DFT results

Calculations on HfCrN (P4/nmm) with BLYP yield a density of states within about 0.2 eV of the Fermi energy of 0.567 states/eV per atom.

With LDA, we obtain for hexagonal VNbNa₂S₄ (P6̄m2) a directionally averaged hole effective mass (harmonic mean) of 0.861 m₀, a Hill shear modulus of 57.42 GPa, a Young's modulus E in the Hill approximation of 142.1 GPa, an elastic modulus C11 of 180.3 GPa and an elastic modulus C12 of 56.07 GPa.

With SevenNet-0 (machine-learned potential), we obtain for orthorhombic SnCu₂SeTe₂ (Cmc2₁) a Hill shear modulus of 8.87 GPa, a Young's modulus E in the Hill approximation of 24.94 GPa, a Poisson's ratio from the Hill-averaged bulk and shear moduli of 0.406, a longitudinal sound velocity vl (polycrystalline) of 3.117 km s⁻¹, a vt (polycrystal) of 1.239 km s⁻¹ and a Debye temperature ΘD from the average sound velocity of 138.0 K.

Calculations on tetragonal Fe₉PdMn₂ (P4/mmm) with SevenNet-l3i5 (machine-learned potential) yield a K0 of 160 GPa.

With r2SCAN, we obtain for Li2NiBr5 (Cm) a calculated electronic band gap of 0.48 eV.

Experimentally, UAsS (P4/nmm) has a saturation moment per atom of 0.39 μB (4.2 K, spontaneous moment from easy-axis magnetisation). With PBEsol+SOC, we obtain for tetragonal UAsS (P4/nmm) (remark: doubtful) a magnetization M of 0.51 Bohr magnetons per atom.

With HSE06, we obtain for tetragonal ordered Sn₀.₁Ge₀.₃Si₀.₆ (I4̄m2) a calculated electronic band gap of 0.88 eV.

With PBEsol, we obtain for rhombohedral CuCo₃TiTa (R3m) a minimum optical phonon frequency ω_min at the Γ point (imaginary modes negative) of -84.00 cm⁻¹.